Sn$_{2}$Mn$_{3}$VC$_{2}$ in P3m1, trigonal, using the VMn$_{3}$Ga$_{2}$C$_{2}$ cell parameters; DFT-r2SCAN; density of states within about 0.2 eV of the Fermi energy 0.404 states/eV per atom; spin polarization around the Fermi energy -73.77 %; maximum local spin moment 2.231 μB
V3TaRu2 in P4/mmm; DFT (LDA); cell volume per atom 13.5 A^3/atom
t-HfO$_{2}$, under biaxial strain of -1.2% in the (100) plane; PET-MAD-S 1.6+D3(BJ) (machine-learned potential); strain-induced change in total energy 3.109 meV per atom; average in-plane stress (tensile positive) -3.968 GPa
SrCsH$_{2}$F in P4/mmm, tetragonal; r2SCAN+D3(BJ)-ATM (remark: without LO-TO splitting); highest Γ-point phonon frequency 1076 cm⁻¹
Al$_{5}$As$_{3}$Sb$_{2}$ in Imm2, orthorhombic, using the Ga$_{5}$As$_{3}$Sb$_{2}$ cell parameters; DFT-r2SCAN; mean nearest-neighbour distance 2.490 Å; ⟨d⟩ from the Al site to its 4 NNs 2.538 Å
Ta2Mo in P-3m1; BEEF-vdW (remark: without LO-TO splitting); highest Γ-point phonon frequency 208 cm⁻¹
CdTe, applied [001]–[110] shear of +4.5%; DFT (LDA) (remark: without LO-TO splitting); highest Γ-point phonon frequency 154 cm⁻¹ [expt.: unstrained CdTe (F-43m): highest zone-centre phonon = 141 cm⁻¹ (Raman scattering)]
Al$_{2}$NiRu in Fm$\bar{3}$m, cubic; r2SCAN+rVV10; density of states within about 0.2 eV of the Fermi energy 0.374 states/eV per atom; ⟨v$_{F}$⟩ 4.496 10⁵ m/s; intraband plasma frequency ω$_{p}$ (isotropic average) 4.871 eV; mean ρ$_{0}$ × λ over crystal directions 13.29 10⁻¹⁶ Ω m²
tetragonal HfSrO$_{3}$ in I4/mcm, tetragonal, +4.5% (100) biaxial strain, out-of-plane dimension fixed; DFT-HSE06; theoretical direct band gap 5.184 eV [expt.: HfSrO3 (Pnma): band gap = 6.1 eV (film, spectroscopic ellipsometry)]
CdNaCsO$_{2}$ in C2/m, monoclinic; DFT-PBEsol; static dielectric constant κ 13.0
CsAgPo in P4/nmm; DFT-HSE06; lattice parameter a 5.197 Å; unit cell dimension c 8.630 Å; density 6.407 g/cm^3; mean nearest-neighbour distance 3.308 Å; shortest Ag–neighbor distance in the first coordination shell 3.044 Å; longest Ag–neighbour distance in the first coordination sphere 3.044 Å
V$_{10}$ZrHf in C2/m, monoclinic, +1.6% (001) biaxial strain, out-of-plane dimension fixed; DFT-PBEsol (remark: without LO-TO splitting); highest Γ-point phonon frequency 257 cm⁻¹
BiY$_{3}$Ba$_{4}$O$_{10}$ in P1, triclinic; DFT-PBEsol; conduction-band effective mass 0.99 m0
ZnO, applied [1$\bar{1}$00]–[11$\bar{2}$0] shear of +4.5%; DFT (LDA); strain-induced change in total energy 3.024 meV per atom; shear stress σ$_{s}$ 1.831 GPa
MoGeO2 in C2/m, -1% biaxial strain in the (010) plane; DFT-HSE06; theoretical bandgap energy 0.00 eV
SiGe$_{9}$ in I$\bar{4}$m2, tetragonal; DFT-HSE06; lowest optical phonon frequency at Γ (imaginary shown as negative) 67.38 cm⁻¹
Au$_{2}$InSb in R$\bar{3}$m, rhombohedral, +2.4% axial strain along [1$\bar{1}$00] at fixed cross-section; DFT-r2SCAN; lowest optical phonon frequency at Γ (imaginary shown as negative) 71.12 cm⁻¹
LuO$_{2}$ in C2/m, monoclinic; DFT-r2SCAN; theoretical bandgap energy 4.32 eV
AuCuInGaTe3Se in P1; DFT-r2SCAN; cell volume per atom 28.8 A^3/atom
VSb$_{2}$ in I4/mcm, tetragonal; MACE-MPA-0 (machine-learned potential) (remark: without LO-TO splitting); highest Γ-point phonon frequency 195 cm⁻¹
ZnSiN2 in I-42d, +2.4% biaxial strain in the (001) plane; DD-RSH-CAM; theoretical direct band gap 5.353 eV
ZnCd$_{3}$Se$_{4}$ in I$\bar{4}$2m, tetragonal; DFT-HSE06; cell volume per atom 27.4 A^3/atom
TiPd2 in I4/mmm, +3% uniaxial strain along [100]; DFT-r2SCAN; lowest optical phonon frequency at Γ (imaginary shown as negative) 133.4 cm⁻¹
HfCdO$_{3}$ in Cmcm, orthorhombic; DFT-r2SCAN; lowest optical phonon frequency at Γ (imaginary shown as negative) 44.00 cm⁻¹